DFT results

(110) rock-salt indium nitride surface [Fm-3m, no. 225], 11.5 Å film; HSE; theoretical energy band gap 0.00 eV; vs lab value: InN (phase not stated): band gap = 0.7 eV (298 K, low doping, approximate)
monoclinic InSbGaAl2As5 [Cm, no. 8]; GGA-PBEsol; theoretical energy band gap 0.26 eV
La3PTe2 [I4/mmm], (110) surface, 12.7 Å film; GGA-PBEsol; theoretical energy band gap 0.00 eV
wurtzite copper(I) chloride; r²SCAN; theoretical energy band gap 0.91 eV; vs lab value: CuCl (F-43m): band gap = 3.35 eV (298 K, direct)
cubic ordered Al0.25Ga0.75P [P-43m, no. 215]; GW (G0W0@PBE); theoretical energy band gap 2.06 eV
α-As2Te3 [C2/m], (100) surface, 7.0 Å film; GGA-PBEsol; theoretical energy band gap 0.54 eV; vs lab value: bulk As2Te3 (monoclinic, C2/m): band gap = 1.0 eV (0 K)
(10-10) 2H-silicon carbide surface [P63mc, no. 186], 5.4 Å film, hydrogen-capped; HSEsol; theoretical energy band gap 4.39 eV; vs lab value: bulk SiC (2H, P63mc): band gap = 3.2 eV
monoclinic ordered W0.5Mo0.5Se2 [Pm, no. 6]; LDA; theoretical energy band gap 0.78 eV; vs lab value: W0.5Mo0.5Se2 (monolayer, P63/mmc): optical gap = 1.65 eV (monolayer, 12 K, photoluminescence)